Co3BaO6 [Cmcm], (001) slab / r2SCAN meta-GGA / adsorption energy of whole H2 in r2SCAN: -0.22 eV
W11Cu21Se4S40 [P1] / r2SCAN meta-GGA (remark: the magnetic order is undecided) / largest atomic moment: 0.05 μB / magnetisation: 0.00 T
Y5SnTe4 [I4/m] / r2SCAN+rVV10 / magnetic moment: 0.00 μB per atom
InGaS2 [C2/c], (001) surface / r2SCAN+rVV10 / ionization energy: 5.85 eV
Lu3Ba4NaH6O6 [R-3] / r2SCAN meta-GGA / bulk modulus: 67 GPa
AcTe2 [P2_1/c], (100) slab / r2SCAN+rVV10 / surface energy: 0.53 J/m²
Hf24Os30Ga11 [I4/m], dilute Cu solute / r2SCAN meta-GGA / heat of solution of Cu: 1.10 eV / heat of solution of Cu at saturation: 1.10 eV / change of volume by one atom of Cu: -3.3 Å³ / excess of the heat at saturation over that from the element: 0.00 eV
Ni9Fe3Mg2P7 [P-6] / r2SCAN meta-GGA / shear modulus: 66 GPa / Young's modulus: 172 GPa
NiB [Pnma] / r2SCAN meta-GGA / density: 7.28 g/cm³ / energy above competing phases: 10 meV/atom / cohesive energy: 5.66 eV/atom / states at Fermi level: 0.36 per eV per atom; vs expt.: NiB (CrB type, Cmcm): density = 7.13 g/cm³
TiCd14Te16 [P-42_1m], Ag in an interstitial position (Ag_i) / r2SCAN+rVV10 / binding energy of one added Ag atom: -0.08 eV / volume that one added Ag atom takes up: 21.2 Å³ / change of the cell's net moment with one Ag atom added: 1 μB
half-Heusler RuZrTe / an optimally tuned hybrid (PBE-based, with a spin-orbit correction) / calculated excess of the least direct gap over the band gap, by the optimally tuned hybrid: 0.05 eV
L12 AuPd3, C in an interstitial position (C_i) / r2SCAN meta-GGA / binding energy of one added C atom: -0.36 eV / volume that one added C atom takes up: 6.8 Å³ / change of the cell's net moment with one C atom added: -3.68 μB
Re3B4 [P63/mmc], (10-10) surface / r2SCAN meta-GGA / surface energy: 3.46 J/m²
In2SbAs [P41212] / HSE06 hybrid DFT / calculated band gap: 0.46 eV; vs expt.: InAs0.50Sb0.50 (alloy, zinc blende, F-43m): band gap = 0.11 eV (film, 5 K, magneto-infrared transmission)
K8Zn4Ge4O17 [P2_1] / r2SCAN meta-GGA / formation energy: -1.80 eV per atom
Zr11Y2C12 [P-3] / r2SCAN meta-GGA (remark: the magnetic order is undecided) / largest atomic moment: 0.02 μB / magnetisation: 0.01 T / size of the spin polarisation at Fermi level: 2 %